Calculated properties

crystal & space group & case & method & remark & result & observed \\
\hline
Ti5Pt5Ge3Si2 & R3m & Au substituting for Pt (site 2 of 5), 6.67% Au & r2SCAN & - & calculated largest spacing between adjacent energy levels near the Fermi level 0.979 eV; calculated HOMO-LUMO gap 0.000 eV & - \\
InN$_3$Sc$_2$ & Pmmm & neutral vacant indium site, supercell of 24 atoms & B1WC & doubtful: the moment doesn't fit the electron count, so bands are partly filled on this k-mesh & calculated largest spacing between adjacent energy levels near the Fermi level 0.812 eV; calculated HOMO-LUMO gap 0.000 eV; net μ$_{spin}$ per cell 2.037 μB; largest atomic spin magnetic moment 0.367 μB & - \\
AsFO & P2$_1$ & selenium replacing oxygen, doped with 12.5% selenium & DD-RSH-CAM+SOC & - & calculated largest spacing between adjacent energy levels near the Fermi level 5.856 eV; calculated HOMO-LUMO gap 5.856 eV & - \\
Li2CdSiS4 & I-4 & - & MVS & - & calculated largest spacing between adjacent energy levels near the Fermi level 4.262 eV; calculated HOMO-LUMO gap 4.262 eV & Li2CdSiS4 (Pmn21): band gap = 3.76 eV \\
ordered WS$_{1.5}$Se$_{0.5}$ & Imm2 & chlorine replacing sulfur (site 3 of 3), sublattice concentration 1/12 & rVV10 & doubtful: the cell may not be fully relaxed & calculated largest spacing between adjacent energy levels near the Fermi level 0.741 eV & - \\
CoFLiO$_4$S & P$\bar{1}$ & manganese replacing cobalt (site 1 of 2), sublattice concentration 1/4 & r2SCAN+rVV10 & - & calculated largest spacing between adjacent energy levels near the Fermi level 1.413 eV; calculated HOMO-LUMO gap 1.413 eV & - \\
orthorhombic CuGeO$_3$ & - & - & B3LYP & not the ground state & calculated largest spacing between adjacent energy levels near the Fermi level 3.280 eV; calculated HOMO-LUMO gap 3.280 eV; largest atomic spin magnetic moment 0.749 μB & band gap = 3.5 eV (orthorhombic chain germanate, optical absorption) \\
Ag2SiTe3 & P21/c & neutral Ag vacancy (site 1 of 2), 24-atom cell & HSE06 & - & calculated largest spacing between adjacent energy levels near the Fermi level 0.990 eV; calculated HOMO-LUMO gap 0.000 eV & - \\
Al4CN2O & I-42m & neutral O vacancy, 40-atom cell & PBEsol & - & calculated largest spacing between adjacent energy levels near the Fermi level 1.783 eV; calculated HOMO-LUMO gap 1.783 eV & - \\
MgO & Ibam & - & TASK & - & calculated largest spacing between adjacent energy levels near the Fermi level 5.520 eV; calculated HOMO-LUMO gap 5.520 eV & MgO (rocksalt, Fm-3m): band gap = 7.77 eV (300 K) \\
NiC2N2S2 & C2/m & neutral C interstitial, 42-atom cell & HSE06 & - & calculated largest spacing between adjacent energy levels near the Fermi level 1.537 eV; calculated HOMO-LUMO gap 1.537 eV; net μ$_{spin}$ per cell 10 μB; largest atomic spin magnetic moment 1.568 μB & undoped NiC2N2S2 (C2/m): band gap = 2.5 eV (powder, diffuse reflectance) \\
ordered In$_{0.125}$Ga$_{0.625}$Al$_{0.25}$N & P$\bar{4}$m2 & phosphorus replacing nitrogen (next to 1 Al and 3 Ga), sublattice concentration 1/16 & PBE0 & - & calculated largest spacing between adjacent energy levels near the Fermi level 3.074 eV; calculated HOMO-LUMO gap 3.074 eV & - \\
La2Sn2O7 & Fd-3m & Sr substituting for La, 1 in 8 & HSE06 & doubtful: the cell isn't fully relaxed & calculated largest spacing between adjacent energy levels near the Fermi level 4.250 eV; calculated HOMO-LUMO gap 0.000 eV; net μ$_{spin}$ per cell 1 μB; largest atomic spin magnetic moment 0.125 μB & undoped La2Sn2O7 (cubic, Fd-3m): optical gap = 3.93 eV (hydrothermal powder, 13 nm crystallites, from absorption edge, UV-vis diffuse reflectance) \\
O$_3$S & P2$_1$/c & nickel replacing sulfur, sublattice concentration 1/8 & HSE06 & - & calculated largest spacing between adjacent energy levels near the Fermi level 3.880 eV; calculated HOMO-LUMO gap 2.267 eV; net μ$_{spin}$ per cell 2 μB; largest atomic spin magnetic moment 0.868 μB & - \\
ordered Hf$_{0.5}$Ti$_{2.5}$N$_2$O$_3$ & Cm & vanadium replacing titanium (site 2 of 5), sublattice concentration 1/15 & PBEsol & doubtful & calculated largest spacing between adjacent energy levels near the Fermi level 1.279 eV & - \\
Bi$_2$Sb$_4$SeTe$_8$ & - & two-dimensional (2D) nanosheet & r2SCAN & - & calculated largest spacing between adjacent energy levels near the Fermi level 0.953 eV; calculated HOMO-LUMO gap 0.953 eV & - \\
AgAlS2 & P3m1 & Sb substituting for Ag, 1 in 9 & HSE06 & - & calculated largest spacing between adjacent energy levels near the Fermi level 0.834 eV; calculated HOMO-LUMO gap 0.665 eV; net μ$_{spin}$ per cell 2 μB; largest atomic spin magnetic moment 0.753 μB & undoped AgAlS2 (I-42d): band gap = 3.13 eV (single crystal, room-temperature gap) \\
ordered Na$_{0.5}$Li$_{0.5}$BeP & P$\bar{3}$m1 & neutral antisite sodium on the lithium sublattice, supercell of 54 atoms & DSH & - & calculated largest spacing between adjacent energy levels near the Fermi level 2.512 eV; calculated HOMO-LUMO gap 2.512 eV & - \\
wurtzite BeO & P63mc & - & DD-r2SCANH & - & calculated largest spacing between adjacent energy levels near the Fermi level 11.75 eV; calculated HOMO-LUMO gap 11.75 eV & band gap = 10.6 eV (wurtzite) \\
ordered In$_{0.75}$Ga$_{0.25}$P & Pm & arsenic replacing phosphorus (site 3 of 4), sublattice concentration 1/16 & RS-DDH & - & calculated largest spacing between adjacent energy levels near the Fermi level 1.217 eV; calculated HOMO-LUMO gap 1.217 eV & In0.75Ga0.25P (P63mc): band gap = 1.6 eV (nanostructure, 10 K, photoluminescence assigned to band-to-band emission) \\
SnGeSi4N8 & I-4 & neutral Sn vacancy, 56-atom cell & r2SCAN & doubtful & calculated largest spacing between adjacent energy levels near the Fermi level 1.781 eV & - \\
GeMgO$_6$Sn$_2$ & R3 & gallium replacing tin (site 2 of 2), sublattice concentration 1/8 & TASK & - & calculated largest spacing between adjacent energy levels near the Fermi level 1.270 eV; calculated HOMO-LUMO gap 1.138 eV & - \\
chalcopyrite P$_2$SiZn & - & - & GAM & - & calculated largest spacing between adjacent energy levels near the Fermi level 1.800 eV; calculated HOMO-LUMO gap 1.800 eV & band gap = 2.07 eV (chalcopyrite, pseudodirect) \\
m-O$_2$Zr & - & gadolinium replacing zirconium, sublattice concentration 1/8 & HSE06 & - & calculated largest spacing between adjacent energy levels near the Fermi level 4.529 eV; calculated HOMO-LUMO gap 0.000 eV; net μ$_{spin}$ per cell 6 μB; largest atomic spin magnetic moment 6.896 μB & undoped O2Zr (P21/c): band gap = 5.5 eV \\
ordered Sc$_{0.4}$Ga$_{0.2}$Al$_{0.4}$N & R$\bar{3}$m & - & r2SCAN+D3(BJ) & - & calculated largest spacing between adjacent energy levels near the Fermi level 1.597 eV; calculated HOMO-LUMO gap 1.597 eV & - \\
NaYPO4F & C2/m & Ca substituting for Y, 1 in 4 & DD-RSH-CAM & - & calculated largest spacing between adjacent energy levels near the Fermi level 6.841 eV; calculated HOMO-LUMO gap 2.491 eV; net μ$_{spin}$ per cell 1 μB; largest atomic spin magnetic moment 0.425 μB & - \\
Sr3Hf3HO8 & P1 & close pair & HISS & doubtful: the cells may differ in a second way, such as a distortion that only some of them made, so their differences needn't come from the stated change & calculated largest spacing between adjacent energy levels near the Fermi level 4.661 eV; calculated HOMO-LUMO gap 1.053 eV & - \\
Al$_3$Ga$_4$Sb$_7$ & R3 & - & HSE06 & - & calculated largest spacing between adjacent energy levels near the Fermi level 1.337 eV; calculated HOMO-LUMO gap 1.337 eV & - \\
In$_2$MgO$_6$Sn & R3 & neutral vacant magnesium site, supercell of 40 atoms & LAK & - & calculated largest spacing between adjacent energy levels near the Fermi level 2.356 eV; calculated HOMO-LUMO gap 0.088 eV & - \\
CaN$_2$Ti & Pmmn & phosphorus replacing nitrogen (6-fold site), sublattice concentration 1/16 & BLYP & - & calculated largest spacing between adjacent energy levels near the Fermi level 0.590 eV; calculated HOMO-LUMO gap 0.590 eV & - \\
chalcopyrite AgInS$_2$ & I$\bar{4}$2d & - & mBEEF & - & calculated largest spacing between adjacent energy levels near the Fermi level 0.985 eV; calculated HOMO-LUMO gap 0.985 eV & band gap = 1.9 eV (chalcopyrite) \\
β-HgS & F-43m & - & HSE06 & - & calculated largest spacing between adjacent energy levels near the Fermi level 0.430 eV; calculated HOMO-LUMO gap 0.430 eV & HgS (F-43m): optical gap = 0.54 eV (film, absorption edge from transmission and reflection) \\